Calculated properties

We ran MS-PBEl on Zr2VReGe2 (space group P-4m2) and found that its calculated electronic band gap is 0.00 eV. When Au3Ag4Cu2In3 (space group P3m1) is calculated with HSE, the heat of formation is 0.02 eV per atom. When Sr2Ni3Sb4 (space group P-4m2) is calculated with PET-OMat-S (machine-learned potential), the lowest q = 0 optical phonon frequency ν_opt (minus sign if imaginary) is -36.57 cm-1. We ran r²SCAN on LaAg5Te4 (space group C2/m) and found that its cell volume per atom is 28.6 Å3/atom. When NbMoCr3C2 (space group Cm) (+2% uniaxial strain along [001], other dimensions held) is calculated with r²SCAN, the strain energy is 4.470 meV per atom and the σ_uniaxial (tensile > 0) is 6.615 GPa. When PdHgIn4 (space group P4/mmm) is calculated with BEEF-vdW, the DOS within ~0.4 eV of E_F is 0.355 states/eV per atom. We ran r2SCAN+rVV10 on ScInGaTiO6 (space group R3) (on the lattice of ScInGaCrO6) and found that its net magnetic moment μ is 0.10 μB per atom. We ran PET-MAD-S 1.6 (machine-learned potential) on YPd2Al (space group P63/mmc) and found that its arithmetic mean of the Voigt and Reuss shear moduli is 39.93 GPa, its E_VRH is 106.2 GPa, its elastic stiffness constant C11 is 165.7 GPa, its elastic stiffness constant C12 is 89.89 GPa, its elastic stiffness constant C13 is 70.82 GPa and its elastic stiffness constant C33 is 145.2 GPa. When C14H4Te12 (space group P-1) is calculated with r2SCAN+D3(BJ), the cell volume per atom is 20.9 Å3/atom. When CuNi2AuIn2 (space group Cmmm) (on the lattice of PdNi2AuIn2) is calculated with GGA-PBEsol, the reflectance at 589 nm is 58.77 %, the optical constant n at 589 nm is 2.265, the 589 nm extinction coefficient is 3.363, the optical constant n at 193 nm is 1.031 and the 193 nm extinction coefficient is 1.797. When Fe3Ir (space group P63/mmc) (+3% biaxial strain in the (0001) plane, other dimensions held) is calculated with PBEsol+DMFT, the largest lasting magnetic moment of any d shell in the paramagnetic regime is 0.630 μ_B, the instantaneous d-shell moment (maximum over sites) is 1.992 μ_B and the effective mass enhancement is 1.749. When wurtzite ZnO (space group P63mc) is calculated with GW (G0W0@PBE), the calculated electronic band gap is 1.89 eV. Measurements on it find a band gap of 3.37 eV (wurtzite). When Sr2Pt4Si3 (space group I-4m2) (-3% biaxial strain in the (100) plane) is calculated with GGA-PBEsol, the cell volume per atom is 18.6 Å3/atom. We ran r²SCAN on TeO2 (space group Fdd2) (remark: doubtful: it relaxed to a cell whose proportions differ from the given one's by over 8%) and found that its cell volume per atom is 15.8 Å3/atom. Measurements on TeO2 (P41212) find a volume of 14.66 Å³/atom (diffraction). When BiVCl6 (space group R-3) is calculated with GGA-PBEsol, the DOS within ~0.2 eV of E_F is 0.692 states/eV per atom, the spin polarization near the Fermi level is 100 % and the maximum atom-resolved spin moment is 1.805 μ_B. When BiF3 (space group P63/mmc) (at 7.5 GPa) is calculated with r²SCAN, the median energy of optical excitations is 8.623 eV.